r2SCAN+rVV10 run on Gd5Pb3 [P63/mcm] finished: net magnetization = 4.76 μ_B/atom
r2SCAN meta-GGA run on orthorhombic RuNi₃La₄Si₄ [Pmm2] finished: average volume per atom = 20.8 Å^3/atom
r2SCAN+rVV10 run on orthorhombic CoB [Cmcm], spin polarization neglected finished: average volume per atom = 7.6 Å^3/atom; vs expt.: CoB (Pnma): volume 7.86 Å³/atom (diffraction)
PBE0 run on Sr7Mg16InO24 [Fmm2] (remark: the magnetic order is undecided) finished: net magnetization = 0.02 μ_B/atom
r2SCAN meta-GGA run on hexagonal Au₃Ag₃Li(112̄0) surface [P6₃/m] finished: specific surface energy = 0.91 J m-2
r2SCAN meta-GGA run on monoclinic VP₄ [C2/c] finished: elastic shear modulus = 62 GPa, Young's modulus = 148 GPa
r2SCAN meta-GGA run on CaY2Ge4O12 [Cmme], (021) surface finished: specific surface energy = 1.19 J m-2
r2SCAN meta-GGA run on monoclinic Ga₄Zn₇Y₃ [C2/m], Alᵢ (remark: with one Zn atom pushed out of its site) finished: single-Al insertion potential = -0.19 V, V(host + one Al atom) − V(host) = 27.6 Å3
r2SCAN meta-GGA run on orthorhombic BeAuTa [Pnma] finished: ΔE_f = -0.22 eV atom⁻¹
r2SCAN meta-GGA run on tetragonal Al₈FeSc₂ [P4/mmm] finished: average volume per atom = 16.5 Å^3/atom
r2SCAN meta-GGA run on ZrSiO4 [I41/amd] finished: position of the hole polaron level relative to the valence band edge = 1.27 eV, self-trapped hole (STH) binding energy = 0.324 eV
an optimally tuned hybrid (PBE-based, with a spin-orbit correction) run on ZnAlAsSe [R3m] finished: excess of the minimum direct energy gap over E_g as predicted by the optimally tuned hybrid = 0.00 eV
HSE06 hybrid DFT run on AlSiTe3 [P-31m] finished: ΔE_f = -0.36 eV atom⁻¹
r2SCANh run on orthorhombic Zn₇Mg₄₀CaN₃₂ [Imm2] finished: ρ = 3.26 g cm⁻³, E_hull (compound itself excluded from the hull) = 119 meV atom⁻¹
r2SCAN meta-GGA run on CuHg8Zn7O16 [C2/m], (11-2) surface (remark: may be polar) finished: specific surface energy = 0.91 J m-2
r2SCANh run on Sr16Ge7O29(CO3) [P1], no spin finished: computed bandgap energy = 4.25 eV